DFT results

Formula  Space group  experiment  Theory  Calculated Eg [eV]
Hg2ReF6  Cmmm  -  HSE06  0.00
tetragonal MnO6TaW  P42nm, tetragonal  -  HSE06  1.72
monoclinic Mg2MoNb2O8  C2/c, monoclinic  -  HSE06  1.36
triclinic F19O5V6  P1, triclinic  -  r²SCAN+U+rVV10  1.91
Tl2Zr3OF12  R-3m  -  HSE06  5.69
orthorhombic AlBa3P3  Pnma, orthorhombic  -  HSE06  1.12
tetragonal IN3Rb2  P4/mbm, tetragonal  -  HSE06  5.32
orthorhombic NiO4PdSr  Imma, orthorhombic  -  HSE06  1.68
BaCaMgSe3  Cmcm  -  r²SCAN+rVV10  2.37
Ba4AuSbI2  P2/m  -  HSE06  0.00
rhombohedral Br6HgK2Pb  R3, rhombohedral  -  HSE06  2.16
Ca2NiRuGe2  P-4m2  -  HSE06  0.00
tetragonal La2Ni3Sb4  P-4m2, tetragonal  -  HSE06  0.00
orthorhombic MnSe (manganese(II) selenide)  Amm2, orthorhombic  MnSe (NaCl type, Fm-3m): band gap = 2.5 eV  HSE06  2.28
orthorhombic NiO4Tl2  Ima2, orthorhombic  -  HSE06  0.84
rhombohedral Co9HfSc2  R-3m, rhombohedral  -  r2SCAN  0.00
C17H16HgO2S2  P21  -  HSE06  2.96
rhombohedral CeMn4S8  R-3m, rhombohedral  -  r2SCAN  0.00
LiPu(HF2)2F2  P21/c  -  HSE06  3.80
trigonal LiNaS2Zn  P3m1, trigonal  LiNaS2Zn (alloy, P-3m1): band gap = 3.41 eV (UV-Vis transmission)  HSE06  3.07
tetragonal Ge2O8PaPu  I-4m2, tetragonal  -  HSE06  1.86
orthorhombic F6FrTiV  Imma, orthorhombic  -  HSE06  1.70
rhombohedral IrKS2  R-3m, rhombohedral  -  HSE06  2.33
orthorhombic CaMo2O4  Cmcm, orthorhombic  -  HSE06  2.86
Hg(NH2)Cl  Pmma  -  HSE06  3.88
tetragonal CmFeAsO  P4/nmm, tetragonal  -  r2SCAN  0.34
triclinic C18H18ClN3O4  P1, triclinic  -  r²SCAN+rVV10  3.21
tetragonal Fr4HfS4  I-42m, tetragonal  -  r²SCAN+rVV10  3.08
trigonal Nb3S2Se4  P3m1, trigonal  -  HSE06  0.00
Cs2NiFe(CN)6  Fm-3m  -  HSE06  5.30
YbMnO4  I41/amd  -  HSE06  2.40
monoclinic C4Cl3N5S3  P21/m, monoclinic  -  HSE06  2.28